When Pd(Cd) in chalcopyrite CdSiAs2 (1 in 10) is calculated with DFT-HSE06, the lattice constant a is 5.927 Å, the unit-cell parameter c is 10.78 Å, the mean distance between the dopant and its 4 nearest neighbours is 2.477 Å and the lattice volume change on a per-atom basis is -1.373 %.
When the (10-10) facet of Zr2Ga intermetallic (P63/mmc) (12.5 Å film) is calculated with DFT (LDA) (remark: doubtful: it includes the strain energy of another functional's geometry), the surface energy γ is 2.19 J/m².
We ran DFT-PBEsol on Ba3CaTe4 (P2/c) and found that its computed width of the largest electronic gap close to EF is 1.407 eV and its computed E_gap (HOMO-LUMO) is 1.407 eV.
We ran rev-vdW-DF2 on a two-dimensional crystal of BiInSb2Te6 (Pm) (1 layer) (remark: doubtful: the gap is so narrow that the bands may be inverted) and found that its mh* (harmonic average over directions) is 0.463 m₀.
We ran MACE-MPA-0 (machine-learned potential) on Zn2SnSiN4 (Pmn21) and found that its average volume per atom is 12.2 Å³ per atom.
When a two-dimensional crystal of PdV2Te6 (palladium vanadium telluride) (C2/m) (2 layers) is calculated with DFT (LDA), the electronic density of states near the Fermi level (within about 0.2 eV) is 0.739 states/eV per atom, the spin polarization around the Fermi energy is 13.25 % and the largest single-site spin moment (m_max) is 1.145 Bohr magnetons.
When a neutral In vacancy (site 1 of 2) in In2GaAl4P7 (Cm) (28-atom cell) is calculated with DFT-PBEsol, the largest single-site spin moment (m_max) is 0.250 Bohr magnetons.
When the (100) surface of InAl2P2Sb (I-4m2) (6.2 Å film) is calculated with DFT (LDA) (remark: doubtful: it includes the strain energy of another functional's geometry), the surface energy γ is 0.89 J/m².
We ran HISS on the (100) surface of MgLaPd2Al (P4/nmm) (12.8 Å film) (remark: doubtful: it includes the strain energy of another functional's geometry) and found that its surface energy γ is 1.05 J/m².
When a film with its surfaces parallel to the (110) planes of MgLaNiAl intermetallic (about 8 Å thick (on the ordered crystal's own axes), with Tl for the outermost Al) is calculated with TASK, the computed bandgap is 0.00 eV.
When Mo3PtSeS3Te4 (R3m) is calculated with DFT-r2SCAN, the volumetric mass density is 7.016 g/cm3, the mean NN distance is 2.505 Å, the lattice constant a is 7.211 Å, the unit-cell parameter c is 18.42 Å, the mean nearest-neighbour (NN) distance of sulfur for a coordination number of 3 is 2.399 Å and the mean nearest-neighbour (NN) distance of selenium for a coordination number of 3 is 2.473 Å.
When the (100) facet of ordered Mg0.4Zn0.6Te (I-4m2) (4.4 Å film) is calculated with HSE12, the computed bandgap is 3.55 eV.
We ran HSE12s on Au(In)[0] (10-fold site) in AuAg4In7 intermetallic (Amm2) (24-atom cell) and found that its electronic density of states near the Fermi level (within about 0.4 eV) is 0.328 states/eV per atom.
We ran DFT-PBEsol on a film with its surfaces parallel to the (101) planes of Ta3B2 (tantalum boride) (about 9 Å thick, with V for the outermost Ta) and found that its electronic density of states near the Fermi level (within about 0.2 eV) is 0.580 states/eV per atom.
When ordered In0.6Al0.4P (Cm) is calculated with GW (G₀W₀@HSE06), the computed width of the largest electronic gap close to EF is 2.280 eV and the computed E_gap (HOMO-LUMO) is 2.280 eV. Measurements on In0.6Al0.4P (alloy, P63mc) find a band gap of 2.23 eV (nanostructure, 300 K, photoluminescence).
When the (100) surface of KAuO2 (Cmcm) (8.7 Å film) is calculated with r2SCAN+D4, the CBM depth below vacuum is 2.21 eV.
When ordered InAs0.375Sb0.625 (Cm) is calculated with DFT-PBEsol, the average volume per atom is 32.2 Å³ per atom.
We ran optB88-vdW on the (010) facet of Ti2TaMo6 intermetallic (C2/m) (19.8 Å film) and found that its electronic density of states near the Fermi level (within about 0.2 eV) is 0.926 states/eV per atom.
When the (010) facet of MgCdHgTe3 (magnesium cadmium mercury telluride) (Cm) (4.6 Å film) is calculated with DFT-PBEsol, the ionisation energy is 5.43 eV.
We ran DFT-PBEsol on Hf10MoGe5 (hafnium molybdenum germanide) (Amm2) (far pair) (remark: doubtful) and found that its defect–defect interaction energy (negative if attractive) is 0.319 eV.
We ran MACE-MPA-0 (machine-learned potential) on Co(Mn) in MnGaGe (manganese gallium germanide) (P4/nmm) (1 in 8) and found that its substitutional energy is -0.04 eV.
We ran DFT-r2SCAN on Hf(W) (12-fold site) in A15 W (1 in 32) and found that its lattice constant a is 5.067 Å, its mean distance between the dopant and its 12 nearest neighbours is 2.871 Å and its lattice volume change on a per-atom basis is 0.779 %.
We ran PBEsol+D3(BJ) on P(Se) in BeCu2GeSe4 (I-42m) (1 in 16) and found that its electronic density of states near the Fermi level (within about 0.4 eV) is 0.271 states/eV per atom.
We ran DFT-HSE06 on the (11-20) facet of ordered ZnS0.25Se0.75 (P3m1) (9.8 Å film) and found that its mean NN distance is 2.378 Å, its height difference between the highest and lowest nuclei in the film is 8.356 Å and its minimum interatomic distance is 2.249 Å.
When Pt substituting for Sn in Sn6SiO8 (I-4m2) (1 in 12) is calculated with DFT-PBEsol, the substitutional energy is 3.82 eV.
We ran r2SCAN+SOC on Ir(Zn) in Ti2ZnN MAX phase (1 in 8) and found that its electronic density of states near the Fermi level (within about 0.4 eV) is 0.527 states/eV per atom.
We ran DFT-HSE06 on Au(Cu) in a sheet of Cu2SnCl6 (copper tin chloride) (1 in 8) and found that its computed E_gap (HOMO-LUMO) is 2.436 eV.
We ran OFR2 on Re(Si) in TaSi2 (tantalum silicide) (P3112) (1 in 18) (remark: doubtful: it includes the strain energy of another functional's geometry) and found that its substitutional energy is 2.19 eV.
When Mg2Sc2Ni intermetallic (Fmmm) is calculated with DFT-PBEsol, the electronic density of states near the Fermi level (within about 0.4 eV) is 0.703 states/eV per atom.
When Ga(Ge) (5-fold site) in Ni2ZrGe2 (nickel zirconium germanide) (P4/nmm) (1 in 16) is calculated with MACE-MPA-0 (machine-learned potential), the substitutional energy is 0.40 eV.
We ran DFT-HSE06 on Nb(W) (next to 3 Mo, 4 Ta and 7 W) in Ta2W4Mo intermetallic (R-3m) (1 in 16) and found that its substitutional energy is 0.17 eV.
When LaIrRhAs2 (P4/nmm) is calculated with HISS, the computed bandgap is 0.00 eV.